Benchmark for Ba3LaRu2O9 (P63/mmc)

Lattice constant a: expt.: 5.958 Å (6H perovskite); 5.951 Å (6-layer polytype, powder, 1.5 K, neutron Rietveld); 5.949 Å (6-layer polytype, powder, 11 K, time-of-flight neutron Rietveld) | calculated: DFT-PBE 5.982 Å; DFT-r2SCAN 5.955 Å
Lattice constant c: expt.: 15.006 Å (6H perovskite) | calculated: DFT-PBE 15.1 Å; DFT-r2SCAN 14.94 Å